Calculated properties

crystal & symmetry & system & method & remark & calculated band gap [eV] & experiment \\
\hline
CaHOAt & C2/m & (010) surface, 6.2 Å film & PBEsol & - & 3.2 & - \\
ordered MgS$_{0.5}$Se$_{0.5}$ & I$\bar{4}$2d & (110) slab, film 6.1 angstroms in thickness & PBEsol+D3 & - & 2.8 & - \\
HfAuIn & P-6m2 & (11-20) surface, 11.7 Å film & r²SCAN+rVV10 & - & 0.0 & - \\
MoV$_6$ & R$\bar{3}$ & (11$\bar{2}$0) slab, film 5.6 angstroms in thickness & HSE06 & - & 0.0 & - \\
TiTa2Ge6 & - & (001) film, about 14 Å thick ({0001} on the underlying hexagonal axes), with Zr for the outermost Ta & HSE06 & - & 0.0 & - \\
CdSiN$_2$ & Pna2$_1$ & (010) slab, film 16.7 angstroms in thickness & LDA & - & 1.5 & - \\
BiRhSr & P2$_1$/m & - & TM & - & 0.0 & - \\
Fe6Co5Ni & P-3m1 & (10-10) surface, 10.3 Å film & HSE06 & - & 0.0 & - \\
Cu$_5$NiRu$_2$ & P3m1 & (11$\bar{2}$0) slab, film 5.1 angstroms in thickness & HSE06 & - & 0.0 & - \\
Al$_2$Ir$_2$La & P4/nmm & (100) slab, film 6.4 angstroms in thickness & optB88-vdW & - & 0.0 & - \\
Sc$_4$CS$_3$ & Cmmm & - & HSE06 & - & 0.0 & - \\
AlBN$_2$ & R3m & (11$\bar{2}$0) slab, film 8.5 angstroms in thickness & HSE06 & - & 3.8 & - \\
CuHfSc & - & (100) surface slab, thickness ≈ 8 Å, Au substituted for the outermost Cu & r²SCAN & - & 0.0 & - \\
MgCd2SSe2 & Imm2 & - & HSE06 & - & 2.2 & - \\
Ti$_2$ZrHfS$_8$ & C2/m & freestanding sheet, 1-layer & HISS & - & 1.6 & - \\
Al$_{12}$Si & Im$\bar{3}$ & (001) slab, film 3.8 angstroms in thickness & HISS & - & 0.0 & - \\
Zn$_7$Mg$_2$Sr$_3$ & C2/m & (100) slab, film 14.0 angstroms in thickness & HSEsol & - & 0.0 & - \\
BiCa$_2$SbO$_7$ & Imma & - & HSE06 & - & 2.4 & - \\
ordered GeSe$_{0.5}$Te$_{0.5}$ & Pmc2$_1$ & freestanding sheet, 1-layer & HSE06 & - & 1.3 & - \\
K2IrCl2Br4 & C2/m & (001) surface, 17.5 Å film & HSE06 & doubtful & 0.9 & - \\
Ga$_3$Zn$_6$Au$_3$SrBa$_2$ & Fmm2 & - & HISS & - & 0.0 & - \\
MoSi$_2$ (moly disilicide) & - & (101) surface slab, thickness ≈ 12 Å, Al substituted for the outermost Si & HSE06 & - & 0.0 & - \\
Ce$_4$B$_3$C$_5$ & Pmm2 & - & HSE06 & - & 0.0 & - \\
α-plumbous chloride & - & (001) slab, film 19.9 angstroms in thickness & HSE06 & - & 3.8 & bulk PbCl2 (orthorhombic, Pnma): band gap 4.88 eV (298 K) \\
NiGe & P4/nmm & (001) surface, 4.8 Å film & HSE06 & - & 0.0 & - \\
CdSbO3 & R3 & - & HSE06 & - & 2.2 & - \\
GaNaK$_2$H$_6$ & Fm$\bar{3}$m & - & GW (G₀W₀@HSE06) & - & 3.5 & - \\
Tl$_2$S$_2$Te & Cmc2$_1$ & (110) slab, film 5.9 angstroms in thickness & r²SCAN & - & 1.7 & - \\
GaScMg & P$\bar{6}$2m & - & HSE06 & - & 0.0 & - \\
Zn$_2$Cu$_4$SiGeSe$_6$Te$_2$ & Pm & - & PBEsol0 & - & 1.4 & - \\
IrZr$_3$ & Pm$\bar{3}$n & - & PBEsol & - & 0.0 & IrZr3 (I-42m): band gap 0 eV (a metal, no gap) \\
InAuMgCa & - & (110) surface slab, about 12 Å thick, orientation given in the ordered crystal's axes, with cadmium in place of the outermost indium & PBEsol & - & 0.0 & - \\